DFT results

hexagonal La3YBi5 (P63/mcm) was studied in r2SCAN+rVV10, where its Re(ε) at 633 nm equals 9.8 and its ε_2 at 633 nm equals 20.
KAuF5 (P-1) was studied in r2SCAN, where its formation enthalpy equals -1.79 eV per atom.
Within r2SCAN, hexagonal CrNb3Se6 (P6322) is found to have an incompressibility of 72 GPa.
monoclinic CaPb2SnCl8 (P2/m) was studied in r2SCAN+rVV10 shifted to the HSE06 gap, where its refractive index at 589 nm at 24° to the c axis equals 2.03, its index of refraction at 24° to the a-axis for a wavelength of 589 nm equals 2.05 and its refractive index at 589 nm for light polarized along b equals 2.07.
cubic ScRhCuGa (F-43m) was studied in r2SCAN, where its free-carrier plasma energy without interband screening equals 5.55 eV, its energy of the lowest plasmon mode equals 14.18 eV, its localised surface plasmon Q factor (−ε_1/ε_2) for 633 nm light equals 0.21, its solar absorptivity of the opaque material equals 42 %, its light transmittance τ_v of a 10 nm layer equals 40 % and its absorptive part ε_2 of the interband dielectric function averaged from 800 to 2500 nm equals 27.
Within r2SCAN+U, orthorhombic SrFeO3 (strontium ferrate(IV)) (C2221) is found to have a dE_g/dP of -35.1 meV/GPa, a computed slope of E_g versus the natural logarithm of volume of 4.11 eV, a computed derivative of the smallest direct gap with respect to ln V of 3.81 eV, a d(log moment)/d(log volume) of 0.28 and a K of 117 GPa. In the lab, SrFeO3 (Pm-3m) shows a bulk modulus of 146 GPa.
Within r2SCAN+rVV10, BaHf4S8 (R-3m) is found to have an ε_2^inter(0.5 eV) of 4.5, an ε_2^inter(0.75 eV) of 0.91, an ε_2^inter(1 eV) of 0.29, an ε_2^inter(1.25 eV) of 0.08, an ε_2^inter(1.5 eV) of 0.03 and an ε_2^inter(2 eV) of 0.06.
orthorhombic Ag4InGa (Cmcm) was studied in r2SCAN, where its hyperbolic bandwidth equals 0.00 eV and its absorptive part ε_2 of the interband dielectric function averaged from 800 to 2500 nm equals 50.
Within r2SCAN+U, orthorhombic MgMn2V2O8 (Amm2) is found to have a bulk-to-shear modulus ratio of 2.43, a P-wave velocity V_P of 6.50 km/s, a shear-wave speed c_s of 3.35 km/s, a mean sound velocity v_m of 3.75 km/s, a Debye characteristic temperature of 482 K and a minimum lattice thermal conductivity κ_min of 1.4 W/mK.
rhombohedral Li2TlIO6 (R3) was studied in r2SCAN, where its electron density-of-states effective mass equals 0.46 m_e, its effective conduction band density of states (300 K) equals 7.7e+18 per cm³, its energy separation to the next conduction band equals 4.18 eV, its effective mass (holes) equals 2.8 m_e, its hole DOS effective mass equals 7.5 m_e and its VB effective density of states at 300 K equals 5.2e+20 per cm³.
Within r2SCAN+U+rVV10, trigonal NpTiI6 (P-31m) is found to have a μ_0M of 0.11 T.
Within r2SCAN+U+rVV10, monoclinic KCoRhCl6 (C2) is found to have a n(K 3p) per atom summed over filled states of 6.0, a potassium 3p band centre (filled states only, valence band top at zero) of -12.22 eV, a n(Co 3d) per atom summed over filled states of 7.2, a cobalt 3d band centre (filled states only, valence band top at zero) of -3.31 eV, a n(Rh 4d) per atom summed over filled states of 7.6 and a rhodium 4d band centre (filled states only, valence band top at zero) of -2.03 eV.
monoclinic Cs4AuHF2 (P2/m) was studied in r2SCAN+rVV10 shifted to the HSE06 gap, where its static refractive index n(0) equals 1.78, its clamped-ion dielectric permittivity ε(∞) equals 3.17, its index of refraction at 589 nm equals 1.84, its long-wavelength refractive-index anisotropy equals 0.011, its birefringence at 589 nm equals 0.013 and its Abbe number (ν_d) equals 16.
tetragonal Ni5RhZn4 (P4/mmm) was studied in r2SCAN, where its product of resistivity and electron mean free path along the least favourable axis equals 11.4 ×10⁻¹⁶ Ω m² and its transport spin polarisation equals 27 %.
Within r2SCAN+rVV10, trigonal iron thiogallate is found to have a conduction-band effective mass of 8.10 m_e.
monoclinic C10H10CdCl2N2S2 (C2/c) was studied in r2SCAN+rVV10, where its electric field gradient V_zz at S equals 19.5 ×10²¹ V/m², its EFG asymmetry (S) equals 0.17, its magnitude of the S quadrupole coupling constant equals 32.7 MHz, its S NQR frequency ν_NQR (highest line) equals 16.4 MHz, its electric field gradient V_zz at Cl equals 9.56 ×10²¹ V/m² and its EFG asymmetry (Cl) equals 0.36.
triclinic Ba2PbYbO6 (P-1) was studied in r2SCAN, where its conduction-band effective mass equals 1.80 m_e.
Within r2SCAN, MnFe2InC (C2/m) is found to have an average Bader charge of Mn of 0.69 e, an average Bader charge of Fe of 0.46 e, an average Bader charge of In of -0.06 e and an average Bader charge of C of -1.56 e.
alpha-eucryptite (LiAlSiO4) was studied in r2SCAN shifted to the HSE06 gap, where its static refractive index n(0) equals 1.55, its clamped-ion dielectric permittivity ε(∞) equals 2.41, its index of refraction at 589 nm equals 1.56, its long-wavelength refractive-index anisotropy equals 0.006, its birefringence at 589 nm equals 0.006 and its Abbe number (ν_d) equals 81. As measured, it has a refractive index of 1.586 (for visible light polarised along c). As measured, LiAlSiO4 (eucryptite) has a size of the birefringence of 0.014 (at 589 nm).
Within r2SCAN, Be2(BO3)I (R-3c) is found to have an average Bader charge of Be of 1.75 e, an average Bader charge of B of 2.44 e, an average Bader charge of O of -1.72 e and an average Bader charge of I of -0.79 e.
orthorhombic Cr2Ru5Ir (Amm2) was studied in r2SCAN (remark: metallic, and in good metals electrons carry most of the heat), where its bulk-to-shear modulus ratio equals 1.62, its P-wave velocity V_P equals 6.17 km/s, its shear-wave speed c_s equals 3.59 km/s, its mean sound velocity v_m equals 3.98 km/s, its Debye characteristic temperature equals 498 K and its minimum lattice thermal conductivity κ_min equals 1.3 W/mK.
Within r2SCAN, orthorhombic Sc3HfSi8 (Pmm2) is found to have an absorptive part ε_2 of the interband dielectric function averaged from 800 to 2500 nm of 29.
Within r2SCAN, tetragonal MgPtAuZn (I-4m2) (remark: metallic, and in good metals electrons carry most of the heat) is found to have a bulk-to-shear modulus ratio of 4.26, a P-wave velocity V_P of 3.70 km/s, a shear-wave speed c_s of 1.56 km/s, a mean sound velocity v_m of 1.77 km/s, a Debye characteristic temperature of 211 K and a minimum lattice thermal conductivity κ_min of 0.61 W/mK.
Within r2SCAN+U shifted to the HSE06 gap, orthorhombic SrCaMnTiO6 (Pma2) is found to have a computed blueshift of the absorption onset from the bandgap of 0.36 eV, an absorption threshold for vertical transitions at α = 10 μm⁻¹ of 2.86 eV, an α_dir(589 nm) of 0.030 per μm and an ideal solar cell efficiency η (thickness L = 0.5 μm, direct absorption) of 12.2 %.
Within r2SCAN, LiY3Rh2 (P-3m1) is found to have a product of resistivity and electron mean free path along the least favourable axis of 19.1 ×10⁻¹⁶ Ω m².
Within r2SCAN, KLi2BO3 (Pnma) is found to have an incompressibility of 52 GPa.
monoclinic Ca2CrN2 (C2/m) was studied in r2SCAN, where its Ca-3d N(E_F) per eV per Ca atom equals 0.11, its Cr-3d N(E_F) per eV per Cr atom equals 0.40 and its N-2p N(E_F) per eV per N atom equals 0.070.
triclinic AuNpCl6 (P-1) was studied in r2SCAN+rVV10, where its V/N equals 27.4 A^3/atom.
orthorhombic Y2ZrCo2 (Immm) was studied in r2SCAN, where its Drude plasma energy ħΩ_p equals 2.71 eV, its square root of the mean-square Fermi velocity equals 2.63 ×10⁵ m/s, its ρ_0 × λ equals 19.3 ×10⁻¹⁶ Ω m², its minimum plasma frequency equals 1.74 eV, its ω_p,max equals 3.34 eV and its ρ × λ (best axis) equals 12.9 ×10⁻¹⁶ Ω m².
Within r2SCAN+rVV10, monoclinic K2NdSmS4 (P2/m) (remark: 4f levels left out) is found to have an energy above the convex hull of 1 meV atom⁻¹ and a D_calc of 3.85 g/cm3.
Within r2SCAN, orthorhombic Li2USe3 (Cmmm) is found to have an a-axis hole mass m_h,a of 3.6 m_e, a hole effective mass along [001] of 6.0 m_e and an effective mass of holes in the b direction of 13 m_e.
Within r2SCAN+rVV10, orthorhombic KBi4S6 (Cmcm) is found to have an occupied S 3p band center relative to the Fermi level of -3.67 eV.